wurtzite ZnS was studied in PBE, where its harmonic mean of the directional hole effective masses equals 0.436 m0. As measured, it has a hole mass of 1.4 m_e (along c, top).

Within PBEsol, cubic ZrBaO3 (+2.25% strain along the [001] axis, no transverse cell relaxation) is found to have a conduction-band effective mass of 0.49 m0.

SnCdCu2Te4 (I-42m) ((001) plane strained biaxially by -1.2%) was studied in PET-OMAD-S (machine-learned potential), where its energy relative to the unstrained structure equals 1.319 meV per atom and its average in-plane stress (tensile positive) equals -0.603 GPa.

MoWSe4 (P-6m2) was studied in GW (G0W0 from LDA) (remark: doubtful), where its theoretical energy gap equals 1.1 eV. When Mo0.5W0.5Se2 (monolayer, P63/mmc) is measured, the optical gap is 1.57 eV (monolayer, 300 K, photoluminescence).

Within LDA, a sheet of CdSn3O4 (+1% uniaxial strain in its plane, at right angles to a shortest lattice vector) is found to have an energy relative to the unstrained structure of 0.826 meV per atom and an in-plane uniaxial stress (+ tensile, − compressive) of 0.663 N/m.

HfTa (R-3m) was studied in PBE, where its D(E) averaged from about 0.4 eV below to about 0.4 eV above EF equals 1.607 states/eV per atom and its relative energy vs. Cmmm ordering equals 8.385 meV per atom.

Within GW (G0W0 from PBEsol), wurtzite BeTe ((0001) plane strained biaxially by -0.75%) is found to have a theoretical minimum direct band gap of 3.851 eV. In experiments on unstrained BeTe (F-43m), the smallest direct gap is 4.1 eV (298 K).

MnO2 (P4_2nm) (+2% biaxial strain parallel to (001), zero out-of-plane strain) was studied in PBE, where its conduction-band effective mass equals 1.37 m0.